Calculated properties

Formula, Space group, System, Functional, Remark, Volume per atom [Å^3/atom], lab value
In2GaP2Sb, P3m1, -, PBEsol, -, 26.5, -
GeSi2N4, Pm, -1.6% biaxial strain parallel to (100), PET-OMat-S+D3(BJ) (machine-learned potential), -, 10.9, -
Ta5NbSb2, P-4m2, -2% biaxial strain in the (001) plane, r2SCAN, -, 17.8, -
Cd6TeS3Se2, Cm, -1% biaxial strain in the (001) plane, MACE-MPA-0 (machine-learned potential), -, 28.9, -
ordered Zr0.75Ti0.25O2, Amm2, 4 GPa, PBEsol, -, 10.6, -
GaB2N3, Imm2, -, PET-OMAD-S (machine-learned potential), -, 7.4, -
Ba2HgFeS4, P4/mmm, +1% biaxial strain in the (110) plane, PBEsol, -, 27.7, -
Sc5GaN6, C2/m, -, PET-MAD-S 1.6+D3(BJ) (machine-learned potential), -, 10.9, -
δ′-NbN, P63/mmc, +0.8% biaxial strain in the (0001) plane, PBEsol, -, 10.5, unstrained NbN (P63/mmc): volume = 10.55 Å³/atom (diffraction)
Ba2ZrSnO6, P4/mmm, +3.6% biaxial strain in the (110) plane, MACE-MPA-0+D3(BJ) (machine-learned potential), -, 15.6, -
1T-HfSe2, P-3m1, -, optB86b-vdW, -, 24.9, -
Cu2In5, I4/mmm, 4 GPa, PET-OMat-S (machine-learned potential), doubtful: it relaxed to a cell whose proportions differ from the given one's by over 8%, 20.3, -
ordered Ga0.75Al0.25N, Pm, 15 GPa, MACE-MPA-0 (machine-learned potential), -, 10.6, -
InSb, -, -, vdW-DF2, -, 40.8, volume = 33.98 Å³/atom (diffraction)
Fe3Co3Si2, R3m, -, PBEsol, -, 10.8, -
GaAl2NSb2, P3m1, -, WC, -, 22.6, -
RbTe2Se6, R-3m, 1 GPa, r2SCAN, -, 33.9, -
LuYO3, P3m1, -, SevenNet-l3i5 (machine-learned potential), -, 13.3, -
Mg3Li2Au, P-3m1, -1.5% biaxial strain in the (10-10) plane, RPBE, -, 18.6, -
Mo2SSe2Te, Cm, [001] axis strained uniaxially by -1.2%, r2SCAN+D3(BJ), -, 20.8, -
TiVGe4, F222, [010] axis strained uniaxially by +1%, r2SCAN, -, 15.2, -
ZrCo6Ge3Si3, P-6m2, -, r2SCAN, -, 12.4, -
ScMn2SbO6, R3, -, MACE-MPA-0 (machine-learned potential), not the ground state, 12.3, -
ordered Mo0.75W0.25S2, Pmm2, -0.8% biaxial strain parallel to (010), GFN1-xTB (tight binding), doubtful: it relaxed to a cell whose proportions differ from the given one's by over 8%, 17.3, -